Q: What does DFT-HSE06 give for Ca2BiBr in R-3m (+2% uniaxial strain along [0001])?
A: The V/N is 33.8 A^3/atom.

Experimentally, MoP (hexagonal WC-type, P-6m2) has a Debye temperature of 573 K (single crystal, calorimetric, specific heat).
Task: estimate the DFT-r2SCAN result for MoP in No. 62.
Answer: speed of sound (shear waves, polycrystal) 4.070 km s⁻¹ and elastic Debye temperature θD 551.2 K

When Mn2Sb (P4/nmm) is measured, the volume is 18.17 Å³/atom (diffraction).
Task: estimate the DFT-r2SCAN result for Mn₂Sb in No. 129 (remark: not the ground state; doubtful).
Answer: V/N 18.4 A^3/atom

Task: estimate the Stillinger-Weber (force field) result for Zn₂HgCd₃Se₆ in No. 8.
Answer: V/N 26.0 A^3/atom

Task: estimate the DFT-HSE06 result for BiCu₃S₄ in No. 121.
Answer: formation energy per atom -0.24 eV per atom

Q: What does HSEsol give for Mg2HgZn3Te6 in P3m1?
A: The calculated lowest direct bandgap is 1.394 eV and the directionally averaged hole effective mass (harmonic mean) is 0.293 m_e.

Task: estimate the LDA+U result for Ca3InO in Pm-3m.
Answer: V/N 21.4 A^3/atom

Q: What does PET-OMAD-S (machine-learned potential) give for ScSbO₄ in No. 65?
A: The shear modulus (VRH average) is 77.67 GPa, the isotropic Young's modulus in the Voigt–Reuss–Hill (VRH) scheme is 203.2 GPa, the Poisson's ratio (Hill) is 0.308, the speed of sound (longitudinal, polycrystalline) is 7.229 km s⁻¹, the speed of sound (shear waves, polycrystal) is 3.805 km s⁻¹ and the elastic Debye temperature θD is 554.8 K.

Q: What does DFT-PBEsol give for Zn4SSe3 in P3m1 (at 4.5 GPa)?
A: The V/N is 20.3 A^3/atom.

Q: What does DFT-HSE06 give for AuNb₅ in No. 123?
A: The lowest zone-center optical phonon frequency (negative if imaginary) is 54.69 cm^-1.

Measurements on MgTe2 (Pa-3) find a volume of 28.89 Å³/atom (diffraction).
Task: estimate the DFT-PBEsol result for MgTe₂ in No. 58.
Answer: V/N 29.6 A^3/atom

Q: What does DFT-r2SCAN give for Ba2Co2RhAuB4 in C222?
A: The V/N is 16.5 A^3/atom.

Task: estimate the GFN1-xTB (tight binding) result for In₃HfN₄ in No. 221 (+0.8% biaxial strain parallel to (110)).
Answer: E_strain 1.370 meV/atom and average in-plane stress (σxx + σyy)/2 (tensile > 0) 1.797 GPa

Task: estimate the HSE06+D3(BJ) result for ThK₂Br₆ in No. 162 (+2% uniaxial deformation along [11-20], cell otherwise fixed).
Answer: calculated lowest direct bandgap 5.559 eV, E_strain 0.987 meV/atom and stress along the uniaxial loading direction (positive for tension) 0.422 GPa

Task: estimate the MACE-MPA-0 (machine-learned potential) result for AuGaO2 in R-3m.
Answer: bulk elastic modulus 132 GPa

Q: What does DFT-r2SCAN give for Al₃Cu₃Ir₂NiHf₃ in No. 44?
A: The formation energy per atom is -0.64 eV per atom.